First-principles data

Q: What does r2SCAN+rVV10 give for monoclinic La2O(CN2)2 in C2/c, No. 15?
A: The K_0 is 103 GPa.

Q: What does r2SCAN meta-GGA give for molybdite (MoO3)?
A: The V/N is 13.0 Å3/atom.
Experimentally, MoO3 (Pnma) has a volume of 12.69 Å³/atom (diffraction).